DFT results

1. Cu2LaYS4 (space group I-4m2): HSE06 density 4.836 g/cc, avg. NN distance rNN 2.603 Å, length of lattice vector a 5.584 Å, cell parameter along the c axis 10.64 Å, mean bond length between the Cu site and its 6 nearest neighbours 2.716 Å
2. MnIr4Ge6 (space group I-42m): PBEsol (remark: not the ground state) net spin moment 0.4 μ_B/atom
3. hexagonal chromium diarsenide (space group P-6m2): r2SCAN Voigt–Reuss–Hill shear modulus 51.61 GPa, E_VRH 133.5 GPa, C11 141.0 GPa, C12 81.20 GPa, C13 61.55 GPa, C33 318.8 GPa
4. rhombohedral calcium tin oxide (space group R-3): HSE06 onset of the high-absorption region (α ≥ 10/μm) 5.343 eV, R(589 nm) 8.827 %, index of refraction at 589 nm 1.845, k at 589 nm 0.000, index of refraction at 193 nm 2.200, k at 193 nm 0.332
5. tetragonal K2BaPtO4 (space group I-4m2), -1% equibiaxial strain in (001): r2SCAN cell volume per atom 17 Å3/atom
6. rhombohedral arsenic(III) telluride (space group R-3c): r2SCAN density 5.805 g/cc, avg. NN distance rNN 2.838 Å, length of lattice vector a 7.230 Å, cell parameter along the c axis 20.20 Å, mean bond length between the As site and its 6 nearest neighbours 2.908 Å; vs measured: As2Te3 (monoclinic, C2/m): density = 6.25 g/cm³
7. tetragonal LuPt2Ni (space group P4/mmm): r2SCAN C12 131.2 GPa, C13 147.6 GPa, C33 276.6 GPa, C44 98.80 GPa, maximum local spin moment 0.512 Bohr magnetons, Voigt-Reuss-Hill Poisson ratio ν_VRH 0.301
8. orthorhombic LuScTa2N4O2 (space group Fmm2): LC-ωPBE calculated smallest valence-to-conduction band gap at the same k-point 6.926 eV, median of the energy distribution of optical transitions 11.17 eV
9. Cs2MoI3Br3 (space group P-3m1), -1% biaxial strain in the (0001) plane: PET-OMat-S (machine-learned potential) energy relative to the unstrained structure 0.612 meV per atom, mean biaxial stress (tension positive) -0.239 GPa
10. Na3SbCo2O6 (space group C2/m), spins parallel: AM05 net spin moment 0.5 μ_B/atom
11. orthorhombic Cu2InBSe4 (space group Ama2): revTPSS calculated band gap 0.0 eV
12. hydrogen bromide phase III (space group Cmc21), +2.4% (001) biaxial strain, out-of-plane dimension fixed: PBEsol+D3(BJ) hole conductivity effective mass (directional harmonic mean) 1.379 m_0
13. monoclinic Fe7Ni3 (space group C2/m): EAM (force field) Voigt–Reuss–Hill shear modulus 79.96 GPa, E_VRH 209.9 GPa, Voigt-Reuss-Hill Poisson ratio ν_VRH 0.313, polycrystalline longitudinal sound velocity 5.745 km s⁻¹, polycrystalline transverse sound velocity 2.999 km s⁻¹, Debye temperature ΘD from the average sound velocity 454.9 K; vs measured: Fe0.7Ni0.3 (alloy, fcc, Fm-3m): longitudinal speed of sound = 4.65 km/s (polycrystal, 298 K, austenitic, 30% Ni, ultrasonic), transverse speed of sound = 2.69 km/s (polycrystal, 298 K, austenitic, 30% Ni, ultrasonic)
14. cubic KBaP (space group F-43m), +2.4% equibiaxial strain in (110): r2SCAN cell volume per atom 38 Å3/atom
15. B8 magnesium telluride, +1.5% equibiaxial strain in (0001): PBEsol cell volume per atom 26 Å3/atom; vs measured: unstrained MgTe (P63mc): volume = 32.42 Å³/atom (diffraction)
16. trigonal ZrSnSe2Te2 (space group P-3m1): r2SCAN+D3(BJ) length of lattice vector a 3.934 Å, cell parameter along the c axis 13.07 Å, density 5.907 g/cc, avg. NN distance rNN 2.815 Å, d_min(Sn–first shell) 2.906 Å, distance from Sn to its farthest first-shell neighbor 2.906 Å
17. SiSn (space group P-3m1): GW (G0W0@r2SCAN) (remark: doubtful) calculated smallest valence-to-conduction band gap at the same k-point 0.771 eV
18. orthorhombic LaBiIn2O6 (space group Pmn21): r2SCAN length of lattice vector a 8.206 Å, lattice parameter b 6.012 Å, cell parameter along the c axis 5.654 Å, density 8.019 g/cc, avg. NN distance rNN 2.190 Å
19. rhombohedral graphite (C) (space group R-3m), -0.75% uniaxial strain along [11-20]: GFN1-xTB (tight binding) cell volume per atom 9 Å3/atom; vs measured: unstrained C (R-3m): volume = 8.74 Å³/atom (diffraction)
20. cubic ScMn2 (space group Fd-3m), at the lattice parameters of HoMn2: PBEsol+SOC density of electronic states g(E) within roughly 0.2 eV on either side of the Fermi level 1.355 states/eV per atom, maximum magnitude of the site-projected orbital moment 0.008 Bohr magnetons
21. V4AuAlGe2 (space group P-6m2): TPSS density of electronic states g(E) within roughly 0.2 eV on either side of the Fermi level 1.032 states/eV per atom
22. tetragonal Pb4GeTe5 (space group I4): LDA CBM effective mass 0.28 m_0
23. cubic Ca2HfMoO6 (space group Fm-3m): AM05 calculated band gap 0.0 eV
24. tetragonal Ru4AuGa5 (space group P4/mmm): PBEsol cell volume per atom 14 Å3/atom
25. SmSc2O4Cl (space group P4/mmm): HSE06 net spin moment 0.6 μ_B/atom
26. tetragonal URuSb2 (space group P4/nmm): HSE06 (remark: doubtful) cell volume per atom 22 Å3/atom
27. Sc5AuAg4 (space group P4/mmm): PBEsol density of electronic states g(E) within roughly 0.2 eV on either side of the Fermi level 0.868 states/eV per atom, Voigt–Reuss–Hill shear modulus 31.01 GPa, E_VRH 83.95 GPa, C11 114.8 GPa, C12 87.51 GPa, C13 83.94 GPa
28. monoclinic silicon (space group C2/m), +3.6% equibiaxial strain in (010): GFN1-xTB (tight binding) calculated smallest valence-to-conduction band gap at the same k-point 0.732 eV; vs measured: unstrained Si (Fd-3m): smallest direct gap = 3.3 eV (298 K)
29. NbTi2Si2C5 (space group P3m1): MACE-MPA-0 (machine-learned potential) bulk modulus 150 GPa
30. La3Fe2Ge2 (space group Immm): HSE03+SOC cell volume per atom 23 Å3/atom
31. AsTe (space group Fm-3m), +1% uniaxial strain along [001]: HSE06 cell volume per atom 25 Å3/atom
32. orthorhombic UCo2Ni2In (space group Imm2): SevenNet-0 (machine-learned potential) cell volume per atom 14 Å3/atom